| formula | space group | system | method | remark | result | measured |
|---|---|---|---|---|---|---|
| GaAl3Sr4Si4H4 | P3m1 | - | PET-OMat-S (machine-learned potential) | - | C44 43.36 GPa; maximum zone-centre phonon frequency ω_max of the modelled cell 1239 cm⁻¹; formation energy referenced to the P3m1 phases of SrAlSiH and SrGaSiH 1.072 meV per atom; Poisson's ratio from the Hill-averaged bulk and shear moduli 0.177; polycrystalline P-wave velocity 5.640 km s⁻¹; polycrystalline transverse sound velocity 3.533 km s⁻¹ | - |
| GaInPSb | R3m | neutral V_In, 28-atom cell, from the pure elements | revPBE | doubtful: it includes the strain energy of another functional's geometry | E_form 0.38 eV | - |
| Y2Sr2CP2 | P-6m2 | neutral V_Y (3-fold site), 28-atom cell | AM05 | - | D(E) averaged from about 0.4 eV below to about 0.4 eV above EF 0.362 states/eV per atom | - |
| zinc-blende indium antimonide | - | (110) facet, 13.8 Å film | GGA-PBEsol | - | γ_surf 0.45 J m⁻² | - |
| Ga2In2S3Se | P3m1 | Zn_In (next to 1 In and 3 Se), under +1.5% of biaxial strain in the (0001) plane, 1 in 8 | PBE+D3(BJ) | doubtful: the moment doesn't fit the electron count, so bands are partly filled on this k-mesh | net μ_spin per cell 0.555 Bohr magnetons; largest atomic spin magnetic moment 0.028 Bohr magnetons | - |
| HfZrCu | I4mm | (100) surface, 4.7 Å film | GGA-PBEsol | - | ⟨dNN⟩ 2.735 Å; slab thickness between the outermost nuclei 2.991 Å; smallest interatomic separation 2.706 Å | - |
| NbS | P-6m2 | - | r²SCAN | - | a-axis length 3.298 Å; lattice constant c 3.312 Å | a = 3.32, c = 3.23 Å (WC type, S-poor, in equilibrium with Nb, X-ray powder diffraction) |
| pyrite-type palladium diarsenide | - | - | DFT-LDA | - | D(E) averaged from about 0.4 eV below to about 0.4 eV above EF 0.223 states/eV per atom | - |
| rutile TiO2 | P42/mnm | - | r²SCAN | - | calculated electronic band gap 2.22 eV | band gap 3.03 eV (rutile) |
| ordered Ge0.25Si0.75O2 | C2/m | neutral Ge_Si (site 2 of 2), 36-atom cell | GGA-PBE | - | calculated largest energy gap near the Fermi level 3.654 eV; calculated energy gap between occupied and unoccupied states 3.654 eV | - |
| CdZnO2 | Pmc21 | - | GGA-PBE | - | crystallographic density Dx 5.979 g cm⁻³; ⟨dNN⟩ 2.057 Å; a-axis length 3.440 Å; cell length b 6.072 Å; lattice constant c 5.579 Å; average distance between Cd and its 4 nearest neighbours 2.229 Å | - |
| Ti5Hf2N7 | P-1 | Sn_Ti (site 3 of 3), 1 in 10 | GGA-PBE | doubtful: it includes the strain energy of another functional's geometry | substitutional energy 6.90 eV | - |
| Pt2PdCs2S4 | C2/m | - | GGA-PBEsol | - | Voigt–Reuss–Hill shear modulus 9.94 GPa; Young's modulus (Voigt–Reuss–Hill average) 26.19 GPa; maximum zone-centre phonon frequency ω_max of the modelled cell 381.3 cm⁻¹; formation energy referenced to the Fmmm phases of Cs2Pt3S4 and Cs2Pd3S4 -3.787 meV per atom; Poisson's ratio from the Hill-averaged bulk and shear moduli 0.317; polycrystalline P-wave velocity 2.435 km s⁻¹ | - |
| epsilon-dititanium nitride | P4_2/mnm | - | MACE-MPA-0 (machine-learned potential) | - | cell volume per atom 12.3 Å³ per atom | volume 12.37 Å³/atom (diffraction) |
| cesium oxide | R-3m | (11-20) facet, 6.4 Å film | r²SCAN | - | VBM depth below vacuum 2.18 eV | - |
| AgCoO2 | R-3m | (11-20) surface, 7.1 Å film | GGA-PBEsol | - | γ_surf 1.55 J m⁻² | - |